Calculated properties

According to DFT (r2SCAN), PbZnSe2 (Pmc21) has a mh* (harmonic average over directions) of 0.591 mₑ and a median photon energy hν for optical transitions of 4.612 eV.
According to r2SCAN+rVV10, 2H-Se2W has a mh* (harmonic average over directions) of 0.828 mₑ. In the lab, Se2W (single layer, P63/mmc) shows a hole mass of 0.54 m_e (monolayer, film, ARPES).
According to TPSS, marcasite FeS2 (Pnnm) (+2.4% uniaxial strain along [010], other dimensions held) has a mh* (harmonic average over directions) of 0.950 mₑ, a strain energy per atom of 8.952 meV atom⁻¹ and a uniaxial normal stress (compression negative) of 8.634 GPa.
According to DFT (r2SCAN), Pb3MgSe4 (I4/mmm) has a mh* (harmonic average over directions) of 0.129 mₑ and a median photon energy hν for optical transitions of 3.138 eV.
According to DFT (PBEsol), BaSrNb4O12 (P2/m) (+2.4% biaxial strain in the (100) plane) (remark: doubtful) has a mh* (harmonic average over directions) of 1.720 mₑ.
According to DFT (r2SCAN), LaSSe2Yb (Cmc21) (uniaxial strain ε = +1.5% along [010]) (remark: 4f levels left out) has a mh* (harmonic average over directions) of 0.527 mₑ, a strain energy per atom of 1.145 meV atom⁻¹ and a uniaxial normal stress (compression negative) of 0.954 GPa.
At the DFT (PBEsol) level, ordered Hf0.5Zr0.5O2 (P-4m2) (-1.2% equibiaxial strain in (001)) (remark: doubtful) shows a mh* (harmonic average over directions) of 1.182 mₑ.
According to rVV10, C10H6F6N2O2 (P-1) (under 2 GPa) has a mh* (harmonic average over directions) of 3.708 mₑ.
At the DFT (r2SCAN) level, Cu2O4ScY (P-3m1) (remark: doubtful) shows a mh* (harmonic average over directions) of 4.884 mₑ.
At the mBJ level, AgBa2GaO4 (P4/mmm) shows a mh* (harmonic average over directions) of 0.850 mₑ.
According to DFT (PBEsol), ordered Cd0.25Mg0.75Te (Pmm2) has a mh* (harmonic average over directions) of 0.345 mₑ, a Voigt–Reuss–Hill shear modulus of 12.16 GPa, an E_Hill of 32.92 GPa, a median photon energy hν for optical transitions of 4.639 eV and a Poisson's ratio νH in the Hill approximation of 0.354.
At the DFT (r2SCAN) level, Cl12NiTa2 (P-1) (remark: doubtful) shows a mh* (harmonic average over directions) of 3.697 mₑ.